Simulation summary

When BaSrLa2N2Se2 (Pc) is calculated with PBEsol, the volume is 27.8 Å³/atom. We ran r2SCAN on Ba2ZnAl (R3m, no. 160) and found that its density of states within about 0.2 eV of the Fermi level is 1.022 states/eV per atom and its mean Fermi velocity is 2.526 10⁵ m/s. We ran r2SCAN on Ge substituting for Pd in L12 PdCu3 (Pm-3m) (1 in 8) and found that its density of states within about 0.4 eV of the Fermi level is 0.296 states/eV per atom. We ran LDA on a (311) film of PtAl2 (about 7 Å thick, with In for the outermost Al) and found that its density of states within about 0.2 eV of the Fermi level is 0.536 states/eV per atom. We ran r2SCAN on AgF(10-10) (P6_3/mmc, no. 194) (7.9 Å film) and found that its electron affinity is 5.21 eV. When Sr2PdIn2Sn4(101) (I4/mmm, no. 139) (11.4 Å film) is calculated with vdW-DF-C09, the work function is 3.51 eV. We ran r²SCAN+SOC on BaPt2GeBi(100) (P2_1/m, no. 11) (9.5 Å film) and found that its density of states within about 0.2 eV of the Fermi level is 0.529 states/eV per atom. We ran LDA on Ir8Ag5Rh (Amm2, no. 38) (remark: doubtful: it includes the strain energy of another functional's geometry) and found that its formation energy is 0.27 eV/atom. When YGe3(110) (Cmcm, no. 63) (3.9 Å film) is calculated with HSE06, the theoretical band gap is 0.00 eV. When the (110) surface of Zr5Fe4Rh (P4/mmm) (8.9 Å film) is calculated with PBEsol, the surface energy is 2.05 J/m2. When CsAlCl4(100) (Pnma, no. 62) (11.6 Å film) is calculated with HSE06, the ionization energy is 8.20 eV. We ran mTASK on BaHo2PdO5 (P4/mbm, no. 127) and found that its net magnetic moment is 0.89 μB/atom. We ran HSE06 on a Va_O (q = 0) center (site 4 of 4) in CdZn6O7 (Imm2, no. 44) (28-atom cell) and found that its theoretical widest gap near the Fermi level is 1.667 eV and its theoretical gap between filled and empty levels is 1.667 eV. When rocksalt YTe (Fm-3m, no. 225) is calculated with PET-MAD-S 1.6 (machine-learned potential), the bulk modulus is 61 GPa. In the lab, it shows a bulk modulus of 67 GPa (powder, high-pressure energy-dispersive XRD). We ran r²SCAN-L on a Sc_Hf center in HfNiAl5 (P4/mmm, no. 123) (1 in 4) and found that its density of states within about 0.4 eV of the Fermi level is 0.347 states/eV per atom. We ran HISS on I substituting for Se (site 6 of 8) in TiVSn2Se8 (P1) (1 in 16) and found that its net spin moment of the cell is 2.855 μB and its largest spin moment on one atom is 1.939 μB. When Mg3TaIr4 (P4/mmm, no. 123) is calculated with LDA, the density of states within about 0.4 eV of the Fermi level is 0.257 states/eV per atom. We ran v2-sregTM on a neutral Cm-on-Pt antisite in CmPt2 (Fd-3m) (24-atom cell) and found that its density of states within about 0.4 eV of the Fermi level is 0.582 states/eV per atom, its spin polarisation near the Fermi level is 0.24 %, its net spin moment of the cell is 63.79 μB and its largest spin moment on one atom is 6.712 μB. We ran r2SCAN on Ti3In (Cmcm) and found that its density of states within about 0.4 eV of the Fermi level is 1.128 states/eV per atom. We ran PET-OMAD-S+D3(BJ) (machine-learned potential) on a neutral Sb vacancy (site 2 of 8) in In4Ga3AlSb8 (Pm) (32-atom cell, from the pure elements) and found that its formation energy is 2.27 eV. When a Va_Ge (q = 0) center (site 1 of 3) in La2Pd3RuGe4 (P-4m2, no. 115) (30-atom cell) is calculated with r2SCAN, the density of states within about 0.4 eV of the Fermi level is 0.502 states/eV per atom. We ran r2SCAN on a Rh_Zn (q = 0) center (site 3 of 3) in ZrRh3Zn2 (P-3m1, no. 164) (36-atom cell) and found that its mean outward shift of the defect site's first shell of neighbours is 0.006 Å and its largest shift of a host atom is 0.233 Å. When LaIr2Ge2(100) (P4/nmm, no. 129) (6.4 Å film) is calculated with r2SCAN, the surface energy is 1.40 J/m2. When TaNi3 (P6_3/mmc, no. 194) is calculated with r2SCAN, the lattice constant a is 5.089 Å and the lattice constant c is 4.272 Å.